Computed values

formula, symmetry, theory, result, measured
ordered Mg0.5Zn0.5O, P3m1, PBE0@PBE, calculated VBM–CBM gap 4.33 eV, "Mg0.5Zn0.5O (alloy, P63mc): band gap 4.5 eV (film)"
Ti6IrPd, P-6m2, PBE, N(E) within ~0.2 eV of EF 1.475 states/eV per atom, -